Calculated properties

crystal & space group & system & functional & remark & volume [Å³/atom] & experimental value \\
\hline
D022 vanadium trialuminide & - & - & LDA & - & 14 & - \\
orthorhombic Al5 Sb3 Se3 & Pmm2, no. 25 & - & r²SCAN & - & 28 & - \\
tetragonal Hf1 Mg1 Zn1 & I4mm, no. 107 & - & PET-OMat-S (machine-learned potential) & - & 19 & - \\
tetragonal Cu5 In1 Te1 & P4/mmm, no. 123 & - & vdW-DF-C09 & - & 16 & - \\
hexagonal Co2 Ge1 Ni1 Si1 & P-6m2, no. 187 & pressure: 6 GPa & PET-OMat-S (machine-learned potential) & - & 12 & - \\
trigonal Ag2 Mg1 Sr1 Zn2 & P-3m1, no. 164 & - & HISS & - & 22 & - \\
orthorhombic Ge1 Pt4 & Cmmm, no. 65 & - & PBEsol & - & 16 & - \\
Al3GaSb2Bi2 & Fmm2 & - & r²SCAN & - & 31 & - \\
alpha-AlF3 & R-3c & - & LDA & - & 10 & volume = 10.90 Å³/atom (diffraction) \\
tetragonal Al1 Ge2 Ni1 Sr1 & I4mm, no. 107 & - & r²SCAN & - & 19 & - \\
Heusler MnPd2In & - & pressure: 2.5 GPa & r²SCAN & - & 16 & - \\
orthorhombic C1 N4 Si2 & Aea2, no. 41 & under biaxial strain of +1% in the (001) plane & GFN1-xTB (tight binding) & - & 14 & - \\
tetragonal Ag1 Mn1 Se2 & I-42d, no. 122 & - & BEEF-vdW & not the ground state & 26 & - \\
orthorhombic ordered W0.5Mo0.5Rh & Pmm2, no. 25 & - & PBEsol & - & 14 & - \\
tetragonal Ag1 Ga1 Zr4 & I422, no. 97 & -1.6% strain applied along the [100] axis & r²SCAN & - & 21 & - \\
rhombohedral Ag1 Au1 Ni1 Sr1 & R3m, no. 160 & - & r²SCAN & - & 23 & - \\
monoclinic Ge1 Si5 W3 & C2, no. 5 & - & SG4 & - & 14 & - \\
vanadium aluminum carbide MAX phase & P63/mmc, no. 194 & under biaxial strain of -1.5% in the (10-10) plane & HSE06 & - & 11 & - \\
CdI2-type silicon disulfide & - & - & PBEsol+D3(BJ) & - & 17 & SiS2 (I-42d): volume = 21.34 Å³/atom (diffraction) \\
orthorhombic Ag1 Bi1 Sr1 & Cmc21, no. 36 & - & PBEsol & - & 28 & Ag1 Bi1 Sr1 (P63/mmc): volume = 29.10 Å³/atom (diffraction) \\
tetragonal zinc aluminum selenide & P-42m, no. 111 & -0.75% strain applied along the [110] axis & r²SCAN & - & 24 & unstrained ZnAl2Se4 (I-4): volume = 23.58 Å³/atom (diffraction) \\
monoclinic As1 Bi1 La3 Sb1 & C2/c, no. 15 & pressure: 0.5 GPa & PET-MAD-S 1.6 (machine-learned potential) & - & 33 & - \\
Mg6Zn2N & Fm-3m & - & rev-vdW-DF2 & - & 17 & - \\
hexagonal ordered Zr2BSn0.5Ge0.5 & P-6m2, no. 187 & - & PET-MAD-S 1.6 (machine-learned potential) & - & 19 & - \\